First-principles data

MoTaW₂ [P4mm]
functional: r2SCAN
unit-cell parameter a: 3.190 Å
lattice constant c: 6.397 Å
crystal density: 16.45 g cm⁻³
average nearest-neighbor distance ⟨dNN⟩: 2.753 Å
smallest interatomic separation: 2.744 Å

FLuS [R-3m]
functional: HSE06
unit-cell parameter a: 3.932 Å
lattice constant c: 24.94 Å
crystal density: 6.745 g cm⁻³
average nearest-neighbor distance ⟨dNN⟩: 2.492 Å
smallest interatomic separation: 2.298 Å
experimental value: a = 3.975, c = 24.629 Å (diffraction); FLuS (hexagonal β, P63/mmc): density 6.73 g/cm³ (X-ray density)

c-BP
functional: r2SCAN
unit-cell parameter a: 4.537 Å
experimental value: a = 4.538 Å (zincblende, 298 K)

CaHfIr [P4/nmm]
functional: r2SCAN
unit-cell parameter a: 4.504 Å
lattice constant c: 7.222 Å

Ba₃O₅Si [I4/mcm], S-on-O substitution (next to 1 Si), 1 of 20 replaced
functional: HSE06
unit-cell parameter a: 7.486 Å
lattice constant c: 11.19 Å
mean nearest-neighbor distance dNN of the dopant site: 2.109 Å
ΔV_atom/V_atom: 4.488 %

F₆InRh [R-3], Ir-on-Rh substitution, 1 of 4 replaced
functional: r2SCAN
unit-cell parameter a: 5.043 Å
lattice constant c: 14.26 Å
avg. dopant–NN distance (6 neighbors): 2.013 Å
ΔV_atom/V_atom: 0.470 %

Al₂TaTi [P4/mmm]
functional: r2SCAN
unit-cell parameter a: 3.976 Å
lattice constant c: 4.099 Å

CuGa₂LiSe₄ [I-42m]
functional: r2SCAN
unit-cell parameter a: 5.541 Å
lattice constant c: 11.62 Å

Y6SiS5 [C2/m], Bi substituting for Y (site 1 of 2), 1 in 18
functional: r2SCAN
unit-cell parameter a: 6.919 Å
lattice parameter b: 12.01 Å
lattice constant c: 6.886 Å
avg. dopant–NN distance (6 neighbors): 3.124 Å
ΔV_atom/V_atom: 2.759 %

NbP₂Ta [Pc], S-on-P substitution (next to 4 Nb and 2 Ta), 6.25% S-doped
functional: r2SCAN
unit-cell parameter a: 4.708 Å
lattice parameter b: 9.417 Å
lattice constant c: 6.176 Å
avg. dopant–NN distance (6 neighbors): 2.539 Å
ΔV_atom/V_atom: -0.218 %

A15 PdV₃ [Pm-3n], Zn-on-vanadium substitution, 4.17% Zn-doped
functional: r2SCAN
unit-cell parameter a: 4.781 Å
avg. dopant–NN distance (14 neighbors): 2.788 Å
ΔV_atom/V_atom: -0.007 %

MgSe [P4₂/mnm], P-on-Se substitution, 1 of 16 replaced
functional: HSE06
unit-cell parameter a: 7.165 Å
lattice constant c: 4.280 Å
avg. dopant–NN distance (4 neighbors): 2.581 Å
ΔV_atom/V_atom: -0.256 %

As₂BaHfO₈ [P-3], Ge-on-As substitution, 1 of 6 replaced
functional: r2SCAN
unit-cell parameter a: 5.329 Å
lattice constant c: 7.563 Å
avg. dopant–NN distance (4 neighbors): 1.748 Å
ΔV_atom/V_atom: 0.329 %

Pb₅Sn₃Te₈ [Cmmm], Na-on-Pb substitution (site 3 of 3), 1 of 10 replaced
functional: r2SCAN
remark: doubtful: the cells may differ in a second way, such as a distortion that only some of them made, so their differences needn't come from the stated change
unit-cell parameter a: 12.90 Å
lattice parameter b: 13.00 Å
lattice constant c: 6.446 Å
avg. dopant–NN distance (6 neighbors): 3.222 Å
ΔV_atom/V_atom: -0.550 %

Pb₄S₃SnTe₂ [I4mm]
functional: r2SCAN
unit-cell parameter a: 4.394 Å
lattice constant c: 31.35 Å
crystal density: 7.128 g cm⁻³
average nearest-neighbor distance ⟨dNN⟩: 2.884 Å
average nearest-neighbor distance around S (CN = 6): 3.064 Å

defect chalcopyrite Al₂CdSe₄ [I-4], Mg-on-Al substitution (site 1 of 2), 1 of 10 replaced
functional: r2SCAN
unit-cell parameter a: 5.796 Å
lattice constant c: 10.90 Å
avg. dopant–NN distance (4 neighbors): 2.553 Å
ΔV_atom/V_atom: 0.453 %

ZrPtAl [P-62c], Au substituting for Pt (next to 6 Al and 3 Zr), 1 in 12
functional: r2SCAN
unit-cell parameter a: 7.088 Å
lattice constant c: 7.360 Å
avg. dopant–NN distance (9 neighbors): 2.721 Å
ΔV_atom/V_atom: 0.318 %

Co2Ge [P4/nmm]
functional: PBEsol
unit-cell parameter a: 3.491 Å
lattice constant c: 5.826 Å

Fe11Si5 [Pm-3m], Mn substituting for Fe (next to 3 Fe and 5 Si), 1 in 22
functional: PBEsol
unit-cell parameter a: 5.504 Å
avg. dopant–NN distance (8 neighbors): 2.393 Å
ΔV_atom/V_atom: 0.112 %

Pb2FeTaO6 [Amm2]
functional: r2SCAN
remark: not the ground state
unit-cell parameter a: 8.040 Å
lattice parameter b: 5.685 Å
lattice constant c: 5.743 Å

NbReS₄ [P-1], Bi-on-Nb substitution, 1 of 6 replaced
functional: r2SCAN+D3(BJ)
unit-cell parameter a: 6.351 Å
lattice parameter b: 6.731 Å
lattice constant c: 6.659 Å
avg. dopant–NN distance (8 neighbors): 2.821 Å
ΔV_atom/V_atom: 2.903 %

perovskite YGaO3 [Pnma], Cd substituting for Y, 1 in 8
functional: r2SCAN
unit-cell parameter a: 5.542 Å
lattice parameter b: 7.540 Å
lattice constant c: 5.283 Å
avg. dopant–NN distance (8 neighbors): 2.498 Å
ΔV_atom/V_atom: 0.151 %

Nb3CN2 [P21]
functional: r2SCAN
unit-cell parameter a: 3.014 Å
lattice parameter b: 5.504 Å
lattice constant c: 7.968 Å
crystal density: 8.156 g cm⁻³
average nearest-neighbor distance ⟨dNN⟩: 2.198 Å
lattice parameter β (conventional cell): 100.9 degrees

Sb2SSeTe [P21/m]
functional: HSE06+D3
unit-cell parameter a: 7.234 Å
lattice parameter b: 4.051 Å
lattice constant c: 10.29 Å
crystal density: 5.481 g cm⁻³
average nearest-neighbor distance ⟨dNN⟩: 2.661 Å
lattice parameter β (conventional cell): 104.3 degrees

Li2CoCrO4 [P2/m], Ni substituting for Co, 1 in 8
functional: PBEsol
unit-cell parameter a: 4.913 Å
lattice parameter b: 2.830 Å
lattice constant c: 5.002 Å
avg. dopant–NN distance (6 neighbors): 2.006 Å
ΔV_atom/V_atom: 0.301 %

PV₂ [Pnma], Nb-on-vanadium substitution (13-fold site), 12.5% Nb-doped
functional: r2SCAN
unit-cell parameter a: 6.210 Å
lattice parameter b: 3.301 Å
lattice constant c: 7.561 Å
avg. dopant–NN distance (13 neighbors): 2.800 Å
ΔV_atom/V_atom: 2.977 %

PdTe₅ [P2/m], Mn-on-Pd substitution, 1 of 4 replaced
functional: r2SCAN
unit-cell parameter a: 5.263 Å
lattice parameter b: 4.140 Å
lattice constant c: 8.284 Å
avg. dopant–NN distance (6 neighbors): 2.790 Å
ΔV_atom/V_atom: 1.554 %

Pd₉TiY₂ [P4/mmm]
functional: r2SCAN
unit-cell parameter a: 4.028 Å
lattice constant c: 12.09 Å

Ca₅Se₆Sr [C2/m], Cl-on-Se substitution (site 1 of 2), 1 of 18 replaced
functional: r2SCAN
unit-cell parameter a: 7.320 Å
lattice parameter b: 12.69 Å
lattice constant c: 7.319 Å
avg. dopant–NN distance (6 neighbors): 3.069 Å
ΔV_atom/V_atom: -0.741 %

beta-P₂Zn, B-on-Zn substitution (site 1 of 2), 1 of 8 replaced
functional: r2SCAN
unit-cell parameter a: 8.565 Å
lattice parameter b: 7.182 Å
lattice constant c: 7.500 Å
avg. dopant–NN distance (4 neighbors): 2.075 Å
ΔV_atom/V_atom: -4.423 %

Cd₂HgTe₃ [Cc], Al-on-Hg substitution, 1 of 6 replaced
functional: r2SCAN
unit-cell parameter a: 8.016 Å
lattice parameter b: 13.87 Å
lattice constant c: 8.068 Å
avg. dopant–NN distance (4 neighbors): 2.669 Å
ΔV_atom/V_atom: -0.165 %

Br₃CsIn [R-3]
functional: r2SCAN
unit-cell parameter a: 8.200 Å
lattice constant c: 19.69 Å